PET-OMat-S (machine-learned potential) predicts that CdSiAs2 [R3m] has a V/N of 25.8 Å^3/atom.
PET-OMAD-S (machine-learned potential) gives Al₂AsP [#115] a V/N of 21.6 Å^3/atom.
r2SCAN+D3(BJ) predicts that Ge₂ZrTiO₈ [#21] has a V/N of 11.6 Å^3/atom.
PBEsol gives chalcopyrite copper gallium selenide [#122] a V/N of 21.7 Å^3/atom. In experiments on it, the volume is 21.76 Å³/atom (293 K, diffraction).
PET-MAD-S 1.6 (machine-learned potential) gives Sn₅Si₂Ge [#121] a V/N of 29.6 Å^3/atom.
PET-OMAD-S (machine-learned potential) gives ScGaAlN3 [Imm2] a V/N of 9.7 Å^3/atom.
SevenNet-l3i5 (machine-learned potential) predicts that Sn₃Si [#122] has a V/N of 25.3 Å^3/atom.
RPBE gives Be₃Zn₃Se₃Te₂S [#157] a V/N of 22.5 Å^3/atom.
PBE gives CdZn3O4 [Amm2] a V/N of 14.1 Å^3/atom.
EAM (force field) predicts that ZrTi₂ [#191] has a V/N of 19.5 Å^3/atom.
PET-MAD-S 1.6 (machine-learned potential) gives SnGe₂ [#12] a V/N of 26.9 Å^3/atom.
r²SCAN predicts that Al₃InSb₄ [#215] has a V/N of 30.8 Å^3/atom.